## B1 FK, +2% biaxial strain parallel to (001)
GW (G0W0 from LDA) results
calculated minimum direct band gap: 9.990 eV
experiment: unstrained FK (rock-salt, Fm-3m): band gap 11.0 eV (approximate)

## rhombohedral AlBP2 (R3m, rhombohedral), -0.8% axial strain in the [0001] direction
HSE06@PBE results
calculated minimum direct band gap: 2.350 eV

## tetragonal ordered In0.5Al0.5P (P-4m2, tetragonal)
DFT-PBE results
calculated minimum direct band gap: 1.763 eV
experiment: In0.5Al0.5P (alloy, F-43m): smallest direct gap 2.69 eV (film, 5 K)

## anatase O2Ti (I41/amd, tetragonal), +1% biaxial strain parallel to (001)
DFT-PBE results
calculated minimum direct band gap: 2.369 eV
experiment: unstrained O2Ti (anatase, I41/amd): smallest direct gap 3.98 eV (experiment quoted from earlier work)

## rhombohedral KLaO2 (R-3m, rhombohedral)
DFT-PBEsol results
calculated minimum direct band gap: 3.749 eV

## tetragonal ordered Ga0.5Al0.5N (P4/nmm, tetragonal)
DFT-PBEsol results
calculated minimum direct band gap: 2.221 eV

## B1 CaSe, +0.75% axial strain in the [001] direction
DFT-PBEsol results
calculated minimum direct band gap: 2.832 eV
experiment: unstrained CaSe (Fm-3m): smallest direct gap 4.9 eV

## rhombohedral AlInO3 (R3m, rhombohedral), -1.5% biaxial strain parallel to (0001)
DFT-PBEsol results
calculated minimum direct band gap: 2.635 eV